GGA-PBE predicts that MoCrF6 (Fm-3m) has a magnetic moment per atom of 0.00 μ_B/atom.

HSE06 hybrid DFT predicts that MnNi4O5 (R-3m) has a magnetic moment per atom of 0.00 μ_B/atom.

r2SCAN+U predicts that Ni2SiO4 (Pnma) has a largest site-resolved magnetic moment of 1.72 Bohr magnetons, a spontaneous magnetization of 0.00 T and an energy change from FM to the most stable non-FM ordering of -4 meV per magnetic atom. When it is measured, the ordered moment is 2.08 μB (for Ni, 2 K, neutron powder diffraction).

optB86b-vdW gives beta-GaO2H a magnetic moment per atom of 0.00 μ_B/atom.

GGA-PBE gives Zn3(SO4)S2 (P21) a ρ of 3.73 g cm⁻³, an energy relative to competing phases of 60 meV/atom and an energy of cohesion of 3.61 eV atom⁻¹.

r2SCAN meta-GGA gives Nb3Cr2Na5O10 (P-6m2) an E_form of -2.35 eV atom⁻¹.

r2SCAN meta-GGA predicts that Sr3SiO (Pnma) has an atomic volume of 25.7 Å^3/atom. When it is measured, the volume is 25.54 Å³/atom (diffraction).

r2SCAN meta-GGA predicts that CdCa2Sb2 (Cmc2_1) has an E_form of -0.97 eV atom⁻¹.